{"formula": "monoclinic ordered In0.6Sc0.4N", "sg": "C2/m", "case": "+3% [001] uniaxial strain, lateral dimensions fixed", "xc": "DFT (r2SCAN)", "calculated band gap [eV]": 1.53}
{"formula": "hexagonal CCuNTe", "sg": "P63mc", "xc": "DFT (r2SCAN)", "calculated band gap [eV]": 1.55}
{"formula": "NiO", "sg": "R-3m", "case": "-0.75% uniaxial strain along [1-100]", "measured": "unstrained NiO (R-3m): band gap = 3.5 eV (4 K, optical reflectivity)", "xc": "PBEsol+U", "calculated band gap [eV]": 3.47}
{"formula": "CH7Al3O", "sg": "P-1", "case": "on the lattice of CH7Ga3O", "xc": "rVV10", "calculated band gap [eV]": 2.13}
{"formula": "Ge2S3H2", "sg": "R-3", "case": "+0.75% biaxial strain in the (0001) plane", "xc": "HSE06+D3", "calculated band gap [eV]": 3.71}
{"formula": "rhombohedral CoFeGeRu", "sg": "R3m", "xc": "hybrid DFT (HSE06)", "calculated band gap [eV]": 0.00}
{"formula": "Ag6Si2O7", "sg": "P2/c", "case": "-1.5% uniaxial strain along [010]", "xc": "AM05", "calculated band gap [eV]": 0.24}
{"formula": "tetragonal Al2Ga2InP5", "sg": "I-4m2", "case": "under biaxial strain of -4.5% in the (001) plane, other dimensions fixed", "xc": "hybrid DFT (HSE06)", "calculated band gap [eV]": 1.80}
{"formula": "hexagonal AgAuCs2Se2", "sg": "P-6m2", "xc": "DFT (r2SCAN)", "calculated band gap [eV]": 0.00}
{"formula": "monoclinic BaIn8Ir2Rh4Sr", "sg": "P2/m", "xc": "mBEEF", "calculated band gap [eV]": 0.00}
{"formula": "tetragonal GeO4Pb2", "sg": "I4/mmm", "case": "under 16 GPa", "xc": "hybrid DFT (HSE06)", "calculated band gap [eV]": 2.45}
{"formula": "tetragonal AlCuMg2S4", "sg": "I-42m", "xc": "DFT (PBEsol)", "calculated band gap [eV]": 2.07}
{"formula": "hexagonal CuGeSr", "sg": "P63/mmc", "xc": "vdW-DF-C09", "calculated band gap [eV]": 0.00}
{"formula": "BeMnO2", "sg": "I-42d", "case": "on the lattice of BeCdO2", "xc": "RS-DDH", "calculated band gap [eV]": 3.27}
{"formula": "monoclinic CsS8Y5", "sg": "C2/m", "xc": "hybrid DFT (HSE06)", "calculated band gap [eV]": 3.13}
{"formula": "trigonal Al2C2HfV3", "sg": "P3m1", "case": "cell parameters taken from HfV3In2C2", "xc": "DFT (r2SCAN)", "calculated band gap [eV]": 0.00}
{"formula": "trigonal Ge2TaZr3", "sg": "P-3m1", "xc": "TPSS", "calculated band gap [eV]": 0.00}
{"formula": "rhombohedral NiPtSi2Ti2", "sg": "R3m", "case": "+2.4% [11-20] uniaxial strain, lateral dimensions fixed", "xc": "hybrid DFT (HSE06)", "calculated band gap [eV]": 1.27}
{"formula": "YScIn2N4", "sg": "R3m", "xc": "hybrid DFT (HSE06)", "calculated band gap [eV]": 2.13}
{"formula": "PdSnSe4", "sg": "C2/m", "case": "started as C2/m", "xc": "PBE0", "calculated band gap [eV]": 0.89}
{"formula": "rhombohedral GeLiNaO6Te", "sg": "R3", "case": "under biaxial strain of +2% in the (0001) plane, other dimensions fixed", "xc": "GLLB-SC", "calculated band gap [eV]": 5.62}
{"formula": "triclinic C26H12Se8", "sg": "P-1", "case": "cell parameters taken from C26H12S8", "xc": "HSE06+D3(BJ)", "calculated band gap [eV]": 1.69}
{"formula": "Sr4MgZnSb4", "sg": "Cm", "xc": "GW (G₀W₀@PBEsol)", "calculated band gap [eV]": 1.21}
{"formula": "tetragonal BiS3Sc4", "sg": "I4/mmm", "case": "under uniaxial strain of -2% in the [110] direction", "xc": "MS0", "calculated band gap [eV]": 0.00}